DFT results

We ran SevenNet-l3i5 (machine-learned potential) on wurtzite CdO and found that its atomic volume is 17.1 Å³/atom. When CdO (Fm-3m) is measured, the volume is 12.95 Å³/atom (diffraction). We ran r2SCAN+rVV10 on a C-for-O substitution (CO) in Y3MgO in C2/m, #12 (site fraction 1/7) (remark: doubtful: it includes the strain energy of another functional's geometry) and found that its substitution energy is 4.70 eV. We ran HSE06 hybrid DFT on a Se-for-Ga substitution (SeGa) in zinc-blende GaP (dopant: Se, 3.7%) (remark: doubtful) and found that its net spin magnetisation per cell is 1 Bohr magnetons. We ran PBEsol+D3(BJ) on a Sb-for-P substitution (SbP) (site 6 of 6) in In7P6As in Cm, #8 (dopant: Sb, 16.7%) and found that its theoretical ε(lowest unoccupied) − ε(highest occupied) is 0.031 eV. When a Bi-for-Ge substitution (BiGe) in ZrLaGe in I4/mmm, #139 (site fraction 1/10) is calculated with r2SCAN meta-GGA, the substitution energy is 0.14 eV. When the (11-20) surface of IrAg2CuAl4 in P3m1 (6.3 Å film) is calculated with DFT-LDA (remark: doubtful: the cells may differ in a second way, such as a distortion that only some of them made, so their differences needn't come from the stated change), the density of states within about 0.2 eV of the Fermi energy is 0.456 states/eV per atom. We ran HSE06 hybrid DFT on a neutral Ar interstitial in CaIr2Ge2 in I4/mmm (25-atom cell) and found that its density of states within about 0.4 eV of the Fermi energy is 0.225 states/eV per atom. When a neutral Rh-site vacancy (VRh) (site 1 of 2) in Rh6WMg in P4/mmm, #123 (supercell size: 32 atoms, reference: pure elements) is calculated with DFT (PBEsol), the E_form is 2.55 eV. We ran HISS on a 2D slab of MoSeTe in Imm2, #44 (2 layers thick) and found that its ionisation energy is 5.47 eV. We ran HSE12 on a sheet of MnSn2O2Cl2 and found that its E_vac − E_CBM is 2.99 eV. When Li8PbNa7S8 in C2/m, #12 (dopants close together) is calculated with HSE06 hybrid DFT, the minimum Pb–Pb separation is 3.099 Å. When a sheet of SrThBr6 in Pmma (1 layer) is calculated with r2SCAN+D3(BJ), the E_vac − E_CBM is 4.09 eV. We ran DFT-LDA on a (10-11)-oriented CuAg4 surface in R-3m, #166 (9.8 Å thick film) (remark: doubtful: it includes the strain energy of another functional's geometry) and found that its surface energy per unit area is 1.38 J m-2. We ran DFT-LDA on an Al-for-Nb substitution (AlNb) in IrNb in P4/mmm, #123 (dopant: Al, 6.25%) and found that its density of states within about 0.4 eV of the Fermi energy is 0.806 states/eV per atom. When a N-for-C substitution (NC) in Mo2SrSi2C in P4/mmm, #123 (site fraction 1/4) is calculated with DFT (PBEsol), the substitution energy is -1.31 eV. When a (10-10)-oriented Al2Pt3Sc surface in P6_3/mmc, #194 (11.1 Å thick film) is calculated with r2SCAN meta-GGA, the vacuum work function is 4.43 eV. We ran DFT (PBEsol) on a neutral N vacancy (site 3 of 8) in GaAl4B3N8 in Cm (32-atom cell) and found that its net spin magnetisation per cell is 1 Bohr magnetons and its largest atomic spin magnetic moment is 0.053 Bohr magnetons. When PdRbCsSe2 in C2/m, #12 is calculated with HSEsol, the atomic volume is 29.9 Å³/atom. We ran r2SCAN meta-GGA on the (100) surface of W3MoC4 in Imm2 (7.2 Å film) and found that its vacuum work function is 4.59 eV. When a Li-for-Sn substitution (LiSn) in TiSn2O4 in P4_2/mbc, #135 (site fraction 1/8) is calculated with r2SCAN+rVV10, the substitution energy is -0.86 eV. When SnAl4Pt3La2 in P-4m2, #115 is calculated with r2SCAN meta-GGA, the lattice parameter a is 4.381 Å and the unit-cell edge length c is 10.63 Å. We ran r2SCAN+rVV10 on a neutral Ga interstitial in Zn2Cr3GaSe8 in R-3m (28-atom cell) (remark: not the ground state; doubtful: the moment doesn't fit the electron count, so bands are partly filled on this k-mesh) and found that its net spin magnetisation per cell is 18.7 Bohr magnetons and its largest atomic spin magnetic moment is 3.149 Bohr magnetons. When a (001)-oriented Ga3La surface in C2/m, #12 (6.9 Å thick film) is calculated with DFT-LDA, the vacuum work function is 4.18 eV. When PbNb4Ta4 in Imm2, #44 is calculated with HSE06 hybrid DFT, the enthalpy of formation is 0.02 eV per atom. We ran r2SCAN+D3(BJ)-ATM on Sb substituting for W (site 1 of 2) in SnW2MoS8 in Pmm2 (1 in 4) and found that its substitution energy is 3.93 eV. When a neutral Ba-site vacancy (VBa) (7-fold site) in Zn3Ba4 in R-3m, #166 (supercell size: 28 atoms) is calculated with r2SCAN meta-GGA, the average outward relaxation of the first-neighbor shell around the defect is 0.213 Å and the largest host-atom relaxation distance is 0.432 Å. When a neutral Y-on-Zn antisite (YZn) in ZnFeY2C in P4/mmm, #123 (supercell size: 30 atoms) is calculated with DFT-LDA, the density of states within about 0.4 eV of the Fermi energy is 0.631 states/eV per atom and the largest atomic spin magnetic moment is 0.004 Bohr magnetons. We ran DFT (PBEsol) on a (110)-oriented Ga2CuRu surface in P4/mmm, #123 (6.6 Å thick film) and found that its surface energy per unit area is 1.30 J m-2. We ran GAM on a neutral Se-site vacancy (VSe) (site 2 of 2) in Sn6As2Se3S in P-1, #2 (supercell size: 36 atoms, reference: pure elements) (remark: doubtful: it includes the strain energy of another functional's geometry) and found that its E_form is 0.23 eV. When CaSrNH in Imma, #74 is calculated with vdW-DF3-opt2 (remark: doubtful), the hole eff. mass (directional harmonic avg.) is 3.034 m₀. When a neutral C-site vacancy (VC) (next to 6 Hf) in TiHf3C2N2 in P4/mmm, #123 (supercell size: 32 atoms, reference: pure elements) is calculated with r2SCAN meta-GGA, the E_form is 2.24 eV. We ran HISS+SOC on a (110)-oriented YSO surface in Cmce, #64 (5.1 Å thick film) (remark: doubtful: it includes the strain energy of another functional's geometry) and found that its surface energy per unit area is 1.14 J m-2.